Relaxed structures from a DFT study of interstitial Mn in Y2O3 (Ia-3)

They can include metastable forms and reference structures, such as a clean host or a free molecule. Learned potentials proposed many of the starting structures, and made any amorphous part.

A periodic cell (MnO48Y32, charge +3, atomic moments summing to 3.8 μB), relaxed in r2SCAN with forces of up to 0.14 eV/Å left:
81
Lattice="0 0 -10.6087 0 10.6087 0 10.6087 0 0" pbc="T T T"
O 3.798 1.396 -9.563
O 6.784 3.92 -9.575
O 1.467 6.772 -9.545
O 9.028 9.204 -9.547
O 1.036 3.898 -9.255
O 6.631 1.091 -9.174
O 9.728 1.338 -9.155
O 6.301 6.797 -9.232
O 4.193 9.136 -9.226
O 3.904 4.285 -9.127
O 9.194 6.298 -9.13
O 1.121 9.801 -8.836
Y 5.266 2.704 -8.307
Y 10.537 7.821 -8.295
Y 7.994 10.515 -8.069
Y 7.558 5.315 -7.962
Y 2.333 5.362 -7.96
Y 3.1 0.029 -7.932
Mn 10.586 0.191 -7.74
Y 0.004 2.94 -7.63
Y 5.254 7.921 -7.605
O 1.373 1.061 -6.804
O 9.194 4.308 -6.767
O 3.905 6.359 -6.772
O 6.64 9.52 -6.77
O 4.262 1.496 -6.668
O 6.341 3.81 -6.684
O 1.006 6.8 -6.666
O 9.713 9.277 -6.747
O 9.322 1.238 -6.59
O 1.503 3.954 -6.357
O 6.79 6.705 -6.343
O 3.801 9.239 -6.329
Y 2.685 2.351 -5.278
Y 7.933 3.007 -5.306
Y 0.002 5.327 -5.251
Y 5.301 5.321 -5.298
Y 2.634 7.632 -5.284
Y 7.939 8.295 -5.28
Y 5.276 10.594 -5.26
Y 10.582 0.04 -4.984
O 6.848 1.351 -4.308
O 3.824 3.93 -4.267
O 9.113 6.696 -4.26
O 1.48 9.266 -4.2
O 1.083 1.547 -3.885
O 9.558 3.784 -3.938
O 6.711 4.238 -3.86
O 4.248 6.803 -3.929
O 6.365 9.093 -3.929
O 3.945 1.061 -3.791
O 1.375 6.354 -3.793
O 9.209 9.54 -3.745
Y 5.316 2.675 -3.001
Y 0.007 7.913 -2.959
Y 3.003 5.298 -2.663
Y 8.286 5.298 -2.661
Y 2.358 0.022 -2.608
Y 7.562 10.602 -2.631
Y 0.001 2.697 -2.283
Y 5.307 7.937 -2.325
O 9.197 1.061 -1.505
O 1.375 4.277 -1.498
O 6.662 6.326 -1.519
O 3.932 9.549 -1.505
O 6.352 1.52 -1.385
O 4.251 3.797 -1.389
O 9.536 6.806 -1.381
O 1.073 9.075 -1.327
O 1.457 1.357 -1.024
O 9.111 3.933 -1.03
O 3.798 6.681 -1.043
O 6.766 9.238 -1.024
Y 10.529 10.555 -0.158
Y 5.247 0.027 -0.054
Y 7.927 2.334 -0.029
Y 2.638 3.005 -0.009
Y 5.297 5.286 -0.02
Y 10.604 5.341 -0.046
Y 7.901 7.583 -0.018
Y 2.707 8.249 -0.04

A periodic cell (MnO48Y32, charge +1), relaxed in r2SCAN with forces of up to 0.14 eV/Å left:
81
Lattice="0 0 -10.6087 0 10.6087 0 10.6087 0 0" pbc="T T T"
Y 10.598 0 -10.605
Y 0.019 5.304 -10.597
O 3.815 1.385 -9.581
O 6.789 3.922 -9.602
O 1.518 6.669 -9.562
O 9.036 9.179 -9.429
O 4.238 9.11 -9.264
O 9.562 1.502 -9.242
O 1.052 3.804 -9.226
O 6.5 6.878 -9.195
O 6.667 1.066 -9.126
O 3.939 4.282 -9.133
O 1.383 9.589 -9.142
O 9.198 6.484 -9.035
Y 5.291 2.659 -8.318
Y 0.105 7.956 -8.272
Y 3.002 0.009 -7.979
Y 8.275 0.085 -7.955
Y 7.66 5.203 -7.973
Mn 7.967 7.948 -7.963
Y 2.323 5.278 -7.948
Y 5.219 7.94 -7.654
Y 0.032 2.628 -7.608
O 6.734 9.414 -6.891
O 1.384 1.005 -6.795
O 9.265 4.221 -6.8
O 3.941 6.307 -6.784
O 4.272 1.483 -6.701
O 6.37 3.787 -6.686
O 1.085 6.786 -6.663
O 9.431 9.018 -6.731
O 6.896 6.715 -6.497
O 3.805 9.226 -6.364
O 9.143 1.366 -6.325
O 1.509 3.902 -6.347
Y 2.662 2.283 -5.311
Y 7.984 2.985 -5.292
Y 0.017 5.286 -5.304
Y 5.333 5.286 -5.319
Y 2.677 7.595 -5.288
Y 0 10.583 -5.304
Y 5.304 10.592 -5.33
Y 7.96 8.256 -5.216
O 6.793 1.367 -4.298
O 3.841 3.92 -4.29
O 1.498 9.211 -4.27
O 9.129 6.647 -4.235
O 1.032 1.463 -3.936
O 9.586 3.796 -3.915
O 4.3 6.777 -3.937
O 6.326 9.125 -3.939
O 3.938 1.015 -3.839
O 6.705 4.254 -3.82
O 1.404 6.33 -3.812
O 9.245 9.547 -3.802
Y 5.312 2.647 -3.018
Y 0.027 7.931 -2.998
Y 7.61 0.015 -2.677
Y 3.022 5.295 -2.658
Y 2.302 10.602 -2.66
Y 8.321 5.272 -2.642
Y 0.01 2.641 -2.298
Y 5.295 7.963 -2.32
O 9.227 1.032 -1.497
O 1.385 4.274 -1.48
O 6.687 6.35 -1.516
O 3.92 9.566 -1.506
O 6.346 1.491 -1.402
O 4.291 3.825 -1.381
O 9.605 6.77 -1.379
O 1.022 9.118 -1.382
O 6.802 9.248 -1.084
O 1.481 1.366 -1.028
O 9.138 3.92 -1.019
O 3.824 6.685 -1.047
Y 7.971 7.639 -0.102
Y 5.304 0 -0.016
Y 7.948 2.304 -0.026
Y 2.661 3.002 -0.008
Y 5.323 5.314 -0.015
Y 2.645 8.302 -0.029

A periodic cell (MnO48Y32, charge +1, atomic moments summing to 1.9 μB), relaxed in r2SCAN with forces of up to 0.16 eV/Å left:
81
Lattice="0 0 -10.6087 0 10.6087 0 10.6087 0 0" pbc="T T T"
Y 0.008 5.314 -10.589
O 3.811 1.373 -9.585
O 6.763 3.879 -9.624
O 1.497 6.683 -9.554
O 8.969 9.168 -9.373
O 6.334 6.751 -9.292
O 4.24 9.107 -9.262
O 9.577 1.505 -9.237
O 1.039 3.822 -9.223
O 6.68 1.051 -9.111
O 3.918 4.261 -9.139
O 1.373 9.593 -9.143
O 9.147 6.497 -8.994
Y 5.28 2.642 -8.326
Y 0.099 7.988 -8.246
Y 3.004 0.001 -7.976
Y 7.614 5.164 -8.011
Y 2.321 5.286 -7.952
Mn 7.965 7.948 -7.963
Y 8.317 0.124 -7.914
Y 5.223 7.909 -7.682
Y 0.043 2.646 -7.6
O 6.783 9.401 -6.932
O 1.406 1.027 -6.788
O 9.252 4.237 -6.815
O 3.95 6.304 -6.784
O 4.285 1.464 -6.704
O 6.355 3.782 -6.69
O 1.082 6.789 -6.665
O 6.96 6.728 -6.553
O 9.597 9.145 -6.634
O 3.827 9.213 -6.373
O 9.17 1.408 -6.301
O 1.512 3.914 -6.342
Y 0.03 0.009 -5.272
Y 2.681 2.291 -5.315
Y 7.982 3 -5.293
Y 0.012 5.295 -5.31
Y 5.336 5.287 -5.315
Y 2.675 7.602 -5.289
Y 5.315 10.582 -5.336
Y 8.011 8.291 -5.228
O 6.81 1.358 -4.305
O 3.861 3.925 -4.306
O 9.133 6.662 -4.24
O 1.524 9.223 -4.245
O 6.348 9.111 -3.955
O 1.082 1.511 -3.903
O 9.586 3.807 -3.916
O 4.294 6.775 -3.947
O 3.959 1.004 -3.847
O 6.707 4.256 -3.822
O 1.396 6.332 -3.817
O 9.261 9.558 -3.773
Y 5.32 2.635 -3.027
Y 0.033 7.94 -2.985
Y 7.612 0.004 -2.67
Y 3.006 5.285 -2.669
Y 2.318 0.003 -2.648
Y 8.32 5.282 -2.648
Y 0.004 2.652 -2.292
Y 5.29 7.955 -2.332
O 9.226 1.031 -1.496
O 1.364 4.284 -1.471
O 6.672 6.337 -1.544
O 3.928 9.564 -1.501
O 6.345 1.48 -1.402
O 4.242 3.777 -1.415
O 9.584 6.784 -1.362
O 1.029 9.121 -1.371
O 3.799 6.673 -1.073
O 6.799 9.233 -1.079
O 1.463 1.362 -1.011
O 9.122 3.928 -1.012
Y 7.92 7.606 -0.09
Y 10.595 -0.001 -0.004
Y 7.949 2.287 -0.025
Y 2.644 2.997 -0.003
Y 5.293 5.278 -0.046
Y 2.648 8.293 -0.029
Y 5.311 10.601 -0.008

A periodic cell (MnO48Y32, charge +1, atomic moments summing to 3.8 μB), relaxed in r2SCAN with forces of up to 0.16 eV/Å left:
81
Lattice="0 0 -10.6087 0 10.6087 0 10.6087 0 0" pbc="T T T"
Y 0.021 5.294 -10.602
Y 10.596 10.602 -10.607
O 3.816 1.371 -9.58
O 6.771 3.892 -9.613
O 1.525 6.667 -9.563
O 8.999 9.178 -9.442
O 6.419 6.806 -9.261
O 4.241 9.113 -9.252
O 9.567 1.497 -9.232
O 1.061 3.804 -9.231
O 6.677 1.058 -9.116
O 3.936 4.262 -9.137
O 9.223 6.384 -9.096
O 1.369 9.578 -9.133
Y 5.283 2.641 -8.317
Y 0.104 7.94 -8.276
Y 2.99 0.008 -7.971
Y 7.639 5.154 -8.011
Y 2.333 5.279 -7.955
Mn 7.969 7.946 -7.963
Y 8.293 0.132 -7.915
Y 5.221 7.957 -7.651
Y 0.041 2.646 -7.61
O 1.387 1.024 -6.79
O 9.255 4.229 -6.81
O 3.955 6.319 -6.795
O 6.709 9.513 -6.829
O 4.261 1.483 -6.695
O 6.364 3.79 -6.695
O 1.083 6.783 -6.675
O 9.514 9.089 -6.666
O 6.934 6.718 -6.485
O 3.799 9.229 -6.364
O 9.161 1.394 -6.313
O 1.507 3.916 -6.347
Y 2.665 2.298 -5.304
Y 7.977 2.99 -5.293
Y 0.011 5.298 -5.312
Y 5.335 5.295 -5.32
Y 2.674 7.6 -5.297
Y 0.021 10.594 -5.296
Y 5.302 10.602 -5.325
Y 7.969 8.309 -5.167
O 6.803 1.371 -4.283
O 3.851 3.928 -4.294
O 1.513 9.218 -4.254
O 9.129 6.671 -4.239
O 1.054 1.482 -3.923
O 9.584 3.804 -3.928
O 4.291 6.782 -3.946
O 6.331 9.13 -3.92
O 3.937 1.034 -3.823
O 6.702 4.255 -3.828
O 1.399 6.333 -3.823
O 9.251 9.559 -3.776
Y 5.312 2.647 -3.014
Y 0.04 7.939 -2.995
Y 2.311 0.001 -2.651
Y 7.609 0.02 -2.655
Y 3.011 5.287 -2.668
Y 8.323 5.267 -2.663
Y 0.01 2.641 -2.304
Y 5.283 7.958 -2.323
O 9.229 1.032 -1.49
O 1.386 4.254 -1.494
O 6.68 6.338 -1.541
O 3.924 9.563 -1.496
O 6.348 1.484 -1.39
O 4.268 3.806 -1.395
O 9.6 6.766 -1.397
O 1.031 9.114 -1.372
O 3.81 6.678 -1.064
O 6.802 9.225 -1.079
O 1.472 1.359 -1.024
O 9.129 3.916 -1.034
Y 7.963 7.587 -0.151
Y 7.955 2.296 -0.025
Y 2.658 2.99 -0.013
Y 5.302 5.301 -0.021
Y 2.65 8.296 -0.022
Y 5.312 10.598 -0.006

A periodic cell (MnO48Y32, charge -1, atomic moments summing to 2.3 μB), relaxed in r2SCAN with forces of up to 0.12 eV/Å left:
81
Lattice="0 0 -10.6087 0 10.6087 0 10.6087 0 0" pbc="T T T"
Mn 2.637 0.894 -10.593
Y 7.939 2.328 -10.598
Y 2.636 3.3 -10.599
Y 5.314 5.36 -10.579
Y 7.941 7.625 -10.597
Y 2.636 8.352 -10.598
Y 10.552 10.596 -10.547
O 1.472 6.707 -9.567
O 6.792 3.946 -9.537
O 9.068 9.223 -9.522
O 3.953 1.304 -9.394
O 9.502 1.497 -9.216
O 0.943 3.974 -9.196
O 6.361 6.821 -9.196
O 4.271 9.081 -9.207
O 6.695 1.05 -9.111
O 3.938 4.299 -9.061
O 9.197 6.349 -9.119
O 1.321 9.486 -9.005
Y 5.322 2.649 -8.267
Y 10.569 7.937 -8.266
Y 8.278 0.01 -7.933
Y 2.272 5.346 -7.937
Y 7.615 5.304 -7.932
Y 2.938 10.586 -7.879
Y 0.057 2.618 -7.671
Y 5.291 7.96 -7.588
O 9.233 4.245 -6.801
O 3.911 6.35 -6.771
O 6.671 9.563 -6.789
O 1.363 1.024 -6.718
O 6.346 3.811 -6.66
O 1.02 6.794 -6.66
O 9.539 9.112 -6.655
O 4.257 1.505 -6.647
O 9.104 1.387 -6.341
O 1.49 3.93 -6.347
O 6.785 6.67 -6.321
O 3.809 9.218 -6.301
Y 5.304 0.011 -5.301
Y 10.577 0.011 -5.286
Y 2.637 2.316 -5.293
Y 7.94 2.993 -5.294
Y 5.29 5.282 -5.284
Y 10.592 5.281 -5.303
Y 2.636 7.605 -5.292
Y 7.941 8.296 -5.293
O 9.097 6.67 -4.266
O 1.463 9.219 -4.284
O 6.778 1.385 -4.247
O 3.784 3.93 -4.24
O 3.91 1.025 -3.866
O 1.016 1.504 -3.936
O 9.536 3.811 -3.927
O 4.254 6.794 -3.927
O 6.344 9.113 -3.931
O 6.648 4.245 -3.785
O 1.361 6.35 -3.815
O 9.211 9.563 -3.797
Y 10.59 7.959 -2.997
Y 5.219 2.618 -2.916
Y 7.605 0.01 -2.652
Y 8.267 5.304 -2.653
Y 2.335 10.586 -2.703
Y 3 5.348 -2.65
Y 10.56 2.651 -2.32
Y 5.314 7.937 -2.322
O 3.954 9.487 -1.578
O 9.19 1.05 -1.474
O 1.334 4.301 -1.528
O 6.683 6.347 -1.466
O 6.38 1.495 -1.371
O 4.329 3.973 -1.394
O 9.518 6.824 -1.391
O 1.002 9.084 -1.379
O 1.322 1.307 -1.187
O 6.813 9.222 -1.063
O 9.091 3.946 -1.048
O 3.802 6.707 -1.02
Y 10.567 5.364 -0.009
Y 5.332 10.597 -0.036

A periodic cell (MnO48Y32, charge -1, atomic moments summing to 3.4 μB), relaxed in r2SCAN:
81
Lattice="0 0 -10.6087 0 10.6087 0 10.6087 0 0" pbc="T T T"
Mn 2.62 0.951 -10.581
Y 7.937 2.313 -10.597
Y 5.337 5.363 -10.586
Y 7.941 7.638 -10.596
Y 2.639 8.318 -10.602
Y 10.555 10.58 -10.538
O 1.473 6.673 -9.573
O 6.794 3.941 -9.537
O 9.067 9.219 -9.505
O 3.934 1.343 -9.378
O 9.505 1.492 -9.213
O 0.971 3.94 -9.206
O 6.361 6.826 -9.2
O 4.257 9.093 -9.217
O 6.683 1.05 -9.111
O 3.949 4.319 -9.065
O 9.193 6.341 -9.12
O 1.331 9.418 -8.999
Y 5.326 2.649 -8.26
Y 10.564 7.925 -8.255
Y 8.266 0.009 -7.934
Y 2.277 5.344 -7.927
Y 7.611 5.304 -7.935
Y 2.927 10.573 -7.886
Y 0.04 2.618 -7.659
Y 5.289 7.966 -7.598
O 9.23 4.256 -6.797
O 3.911 6.354 -6.776
O 6.667 9.562 -6.788
O 1.361 1.023 -6.725
O 6.35 3.812 -6.658
O 1.023 6.787 -6.656
O 4.253 1.501 -6.647
O 9.541 9.116 -6.65
O 9.102 1.385 -6.338
O 1.487 3.924 -6.348
O 6.785 6.672 -6.325
O 3.812 9.214 -6.304
Y 5.298 0.008 -5.298
Y 10.582 0.012 -5.278
Y 2.636 2.309 -5.292
Y 7.941 2.991 -5.292
Y 5.29 5.283 -5.291
Y 10.594 5.283 -5.297
Y 2.638 7.613 -5.291
Y 7.943 8.296 -5.294
O 9.102 6.674 -4.262
O 1.467 9.223 -4.278
O 6.78 1.383 -4.249
O 3.785 3.927 -4.245
O 3.909 1.024 -3.86
O 1.018 1.509 -3.93
O 9.533 3.816 -3.928
O 4.257 6.79 -3.936
O 6.349 9.112 -3.937
O 6.654 4.258 -3.789
O 1.363 6.357 -3.814
O 9.213 9.563 -3.795
Y 10.597 7.969 -2.99
Y 5.231 2.617 -2.93
Y 8.273 5.307 -2.653
Y 3.004 5.354 -2.668
Y 2.344 10.595 -2.675
Y 7.606 0.007 -2.648
Y 10.549 2.652 -2.319
Y 5.325 7.928 -2.333
O 3.946 9.415 -1.604
O 9.187 1.049 -1.476
O 1.332 4.322 -1.537
O 6.697 6.347 -1.465
O 6.374 1.497 -1.375
O 4.332 3.969 -1.403
O 9.528 6.827 -1.383
O 1.013 9.095 -1.366
O 1.302 1.348 -1.169
O 6.808 9.225 -1.068
O 9.086 3.943 -1.046
O 3.805 6.678 -1.018
Y 5.294 10.6 -0.057
Y 2.656 3.392 -0.011
Y 10.555 5.354 -0.003

A periodic cell (MnO48Y32, charge -3, atomic moments summing to 3.3 μB), relaxed in r2SCAN:
81
Lattice="0 0 -10.6087 0 10.6087 0 10.6087 0 0" pbc="T T T"
Y 5.26 5.31 -10.604
Y 2.587 2.911 -10.525
O 4.012 1.429 -9.709
O 6.775 3.951 -9.582
O 1.523 6.68 -9.611
O 9.084 9.251 -9.6
O 9.404 1.646 -9.297
O 1.003 3.925 -9.253
O 4.306 9.083 -9.294
O 1.314 9.418 -9.335
O 9.223 6.338 -9.15
O 6.343 6.802 -9.242
O 6.69 1.028 -9.135
O 3.915 4.245 -9.1
Y 5.352 2.677 -8.33
Y 10.604 7.963 -8.242
Mn 1.002 0.015 -7.987
Y 3.338 0.021 -7.988
Y 2.318 5.327 -7.976
Y 7.62 5.316 -7.979
Y 8.339 10.605 -7.965
Y 0.008 2.676 -7.709
Y 5.348 7.967 -7.616
O 9.23 4.291 -6.819
O 3.938 6.388 -6.824
O 6.676 9.607 -6.81
O 4.292 1.569 -6.678
O 6.367 3.848 -6.688
O 1.028 6.725 -6.715
O 1.316 1.207 -6.625
O 9.385 8.959 -6.638
O 1.525 3.954 -6.374
O 6.806 6.692 -6.435
O 9.085 1.381 -6.349
O 3.989 9.219 -6.264
Y 2.605 7.712 -5.416
Y 5.36 0.055 -5.302
Y 2.647 2.361 -5.285
Y 7.973 3.009 -5.332
Y 0.025 5.298 -5.327
Y 10.593 10.512 -5.347
Y 5.358 5.412 -5.24
Y 7.864 8.235 -5.213
O 6.83 1.422 -4.259
O 9.213 6.686 -4.315
O 3.825 3.972 -4.25
O 1.49 9.238 -4.227
O 9.555 3.838 -3.958
O 4.163 6.85 -3.953
O 1.044 1.512 -3.925
O 6.304 9.256 -3.908
O 3.934 1.093 -3.826
O 6.682 4.213 -3.811
O 1.38 6.348 -3.833
O 9.213 9.529 -3.784
Y 5.294 2.676 -2.993
Y 0.019 7.962 -3.011
Y 2.318 0.017 -2.682
Y 7.638 0.027 -2.678
Y 2.978 5.319 -2.668
Y 8.239 5.402 -2.738
Y 10.599 2.697 -2.355
Y 5.385 7.891 -2.401
O 9.22 1.127 -1.545
O 1.37 4.275 -1.508
O 3.957 9.564 -1.547
O 6.346 1.484 -1.423
O 4.245 3.806 -1.369
O 6.678 6.294 -1.4
O 9.552 6.839 -1.412
O 1.06 9.149 -1.432
O 1.49 1.411 -1.141
O 9.091 3.988 -1.087
O 3.824 6.677 -1.085
O 6.849 9.208 -1.104
Y 7.921 2.375 -0.063
Y 2.66 8.298 -0.085
Y 5.368 10.587 -0.072
Y 0.003 0.114 -0.015
Y 10.606 5.343 -0.042
Y 7.967 7.614 -0.001

A periodic cell (MnO48Y32, charge +5, atomic moments summing to 1.9 μB), relaxed in r2SCAN with forces of up to 0.10 eV/Å left:
81
Lattice="0 0 -10.6087 0 10.6087 0 10.6087 0 0" pbc="T T T"
O 3.818 1.37 -9.584
O 6.754 3.921 -9.589
O 1.481 6.723 -9.562
O 9.171 9.313 -9.358
O 0.986 3.845 -9.266
O 6.679 1.115 -9.2
O 9.178 6.279 -9.156
O 6.309 6.793 -9.235
O 4.227 9.114 -9.247
O 10.034 1.192 -9.068
O 3.877 4.257 -9.145
O 1.219 9.72 -8.921
Y 5.248 2.708 -8.323
Y 10.572 7.686 -8.333
Y 2.329 5.299 -7.967
Y 7.539 5.296 -7.967
Y 3.179 10.598 -7.967
Y 7.935 10.581 -7.982
Mn 0.063 0.015 -7.931
Y 10.576 2.924 -7.607
Y 5.249 7.881 -7.609
O 1.243 0.893 -6.98
O 10.035 9.393 -6.856
O 9.172 4.303 -6.77
O 3.876 6.336 -6.787
O 4.227 1.475 -6.684
O 6.312 3.793 -6.696
O 0.983 6.752 -6.67
O 6.679 9.471 -6.732
O 9.231 1.229 -6.618
O 1.481 3.874 -6.369
O 6.754 6.667 -6.34
O 3.818 9.22 -6.347
Y 2.715 2.363 -5.265
Y 7.894 3.014 -5.303
Y 5.267 5.3 -5.307
Y 2.624 7.622 -5.294
Y 10.594 5.29 -5.241
Y 7.822 8.209 -5.193
Y 5.258 10.584 -5.249
Y 10.534 0.085 -4.995
O 6.827 1.34 -4.321
O 3.792 3.92 -4.268
O 9.098 6.668 -4.263
O 1.439 9.279 -4.253
O 1.087 1.557 -3.939
O 9.534 3.763 -3.943
O 4.239 6.796 -3.934
O 6.321 9.082 -3.902
O 3.939 1.057 -3.808
O 6.683 4.246 -3.849
O 1.365 6.341 -3.813
O 9.17 9.523 -3.81
Y 5.293 2.681 -3.01
Y 0 7.891 -3.005
Y 2.985 5.298 -2.66
Y 8.27 5.293 -2.658
Y 2.373 10.599 -2.658
Y 7.546 10.599 -2.657
Y 10.603 2.694 -2.309
Y 5.289 7.911 -2.313
O 9.172 1.058 -1.497
O 1.365 4.245 -1.512
O 6.679 6.342 -1.483
O 3.937 9.537 -1.512
O 6.32 1.508 -1.421
O 4.239 3.792 -1.392
O 9.531 6.826 -1.38
O 1.086 9.036 -1.378
O 1.439 1.311 -1.066
O 9.1 3.922 -1.052
O 3.793 6.67 -1.051
O 6.815 9.246 -1.006
Y 10.538 10.496 -0.299
Y 5.257 0.005 -0.074
Y 7.822 2.379 -0.129
Y 10.597 5.307 -0.084
Y 2.714 8.229 -0.059
Y 2.626 2.97 -0.027
Y 5.272 5.288 -0.02
Y 7.897 7.581 -0.012

A periodic cell (MnO48Y32, charge -2, atomic moments summing to 1.7 μB), relaxed in r2SCAN:
81
Lattice="0 0 -10.6087 0 10.6087 0 10.6087 0 0" pbc="T T T"
Y 2.612 2.938 -10.562
O 3.976 1.414 -9.679
O 6.785 3.94 -9.582
O 1.513 6.676 -9.607
O 9.086 9.236 -9.602
O 9.487 1.598 -9.294
O 1.019 3.899 -9.256
O 4.296 9.088 -9.287
O 1.306 9.423 -9.307
O 9.224 6.327 -9.153
O 6.341 6.799 -9.245
O 6.704 1.036 -9.135
O 3.921 4.245 -9.108
Y 5.35 2.677 -8.326
Y 10.582 7.907 -8.273
Mn 0.893 0.014 -7.981
Y 3.301 0.018 -7.987
Y 2.331 5.325 -7.975
Y 7.607 5.315 -7.98
Y 8.341 10.604 -7.962
Y 10.59 2.729 -7.68
Y 5.35 7.966 -7.62
O 9.229 4.303 -6.816
O 3.944 6.391 -6.822
O 6.693 9.597 -6.806
O 4.279 1.563 -6.685
O 6.364 3.85 -6.689
O 1.041 6.745 -6.716
O 1.299 1.209 -6.648
O 9.475 9.019 -6.644
O 1.518 3.959 -6.377
O 6.818 6.701 -6.435
O 9.083 1.397 -6.348
O 3.961 9.232 -6.295
Y 2.623 7.696 -5.391
Y 5.356 0.054 -5.309
Y 2.653 2.365 -5.291
Y 7.963 3.018 -5.322
Y 0.03 5.309 -5.318
Y 10.571 10.567 -5.277
Y 5.365 5.413 -5.243
Y 7.881 8.248 -5.228
O 6.82 1.423 -4.263
O 3.825 3.971 -4.255
O 9.22 6.699 -4.321
O 1.488 9.25 -4.242
O 9.562 3.842 -3.957
O 4.166 6.849 -3.952
O 1.041 1.513 -3.921
O 6.306 9.252 -3.92
O 3.932 1.093 -3.832
O 6.682 4.217 -3.81
O 1.386 6.354 -3.833
O 9.213 9.548 -3.778
Y 5.298 2.678 -2.996
Y 0.021 7.957 -3.018
Y 2.332 0.016 -2.679
Y 7.615 0.028 -2.677
Y 2.983 5.321 -2.671
Y 8.244 5.401 -2.739
Y 5.387 7.893 -2.401
Y 10.595 2.7 -2.347
O 9.22 1.103 -1.545
O 1.375 4.271 -1.513
O 3.955 9.566 -1.539
O 6.348 1.493 -1.41
O 4.238 3.803 -1.37
O 6.681 6.295 -1.405
O 9.558 6.834 -1.413
O 1.06 9.143 -1.431
O 1.486 1.4 -1.118
O 9.097 3.972 -1.08
O 3.826 6.676 -1.08
O 6.84 9.211 -1.099
Y 10.589 0.058 -0.077
Y -0.001 5.33 -0.051
Y 2.667 8.291 -0.078
Y 5.362 10.589 -0.063
Y 7.939 2.356 -0.046
Y 5.272 5.307 0
Y 7.957 7.606 -0.012

A periodic cell (MnO48Y32, charge -2, atomic moments summing to 2.9 μB), relaxed in r2SCAN:
81
Lattice="0 0 -10.6087 0 10.6087 0 10.6087 0 0" pbc="T T T"
Y 2.612 2.937 -10.561
O 3.976 1.414 -9.678
O 6.786 3.94 -9.582
O 1.513 6.676 -9.607
O 9.087 9.236 -9.602
O 9.489 1.597 -9.294
O 1.019 3.898 -9.256
O 4.296 9.088 -9.286
O 1.306 9.423 -9.307
O 9.225 6.327 -9.153
O 6.341 6.799 -9.245
O 6.705 1.036 -9.135
O 3.922 4.245 -9.108
Y 5.35 2.677 -8.326
Y 10.582 7.907 -8.273
Mn 0.891 0.016 -7.982
Y 3.3 0.018 -7.987
Y 2.332 5.325 -7.975
Y 7.607 5.316 -7.98
Y 8.341 10.604 -7.962
Y 10.59 2.73 -7.68
Y 5.349 7.966 -7.621
O 9.229 4.302 -6.816
O 3.944 6.391 -6.822
O 6.693 9.598 -6.807
O 4.279 1.563 -6.685
O 6.364 3.85 -6.689
O 1.041 6.745 -6.717
O 1.299 1.209 -6.648
O 9.476 9.019 -6.644
O 1.518 3.959 -6.377
O 6.818 6.702 -6.436
O 9.083 1.397 -6.348
O 3.96 9.233 -6.296
Y 2.622 7.697 -5.392
Y 5.355 0.054 -5.309
Y 2.653 2.366 -5.291
Y 7.962 3.018 -5.322
Y 0.029 5.31 -5.318
Y 10.571 10.567 -5.278
Y 5.364 5.413 -5.243
Y 7.881 8.249 -5.229
O 6.82 1.422 -4.263
O 3.825 3.971 -4.255
O 9.219 6.698 -4.321
O 1.488 9.25 -4.242
O 9.562 3.842 -3.957
O 4.166 6.85 -3.953
O 1.042 1.513 -3.921
O 6.306 9.252 -3.92
O 3.932 1.093 -3.832
O 6.682 4.217 -3.81
O 1.385 6.355 -3.833
O 9.213 9.548 -3.779
Y 5.298 2.677 -2.996
Y 0.02 7.958 -3.018
Y 2.332 0.016 -2.679
Y 7.615 0.028 -2.677
Y 2.983 5.322 -2.671
Y 8.244 5.401 -2.739
Y 5.386 7.894 -2.4
Y 10.595 2.7 -2.347
O 9.22 1.103 -1.545
O 1.375 4.27 -1.513
O 3.955 9.567 -1.539
O 6.349 1.493 -1.409
O 4.238 3.803 -1.37
O 6.681 6.295 -1.406
O 9.558 6.833 -1.413
O 1.06 9.143 -1.431
O 1.486 1.399 -1.118
O 9.097 3.972 -1.08
O 3.825 6.676 -1.08
O 6.84 9.211 -1.099
Y 10.589 0.057 -0.077
Y 0 5.33 -0.051
Y 2.667 8.291 -0.078
Y 5.362 10.589 -0.063
Y 7.94 2.356 -0.045
Y 5.273 5.306 -0.001
Y 7.957 7.606 -0.012
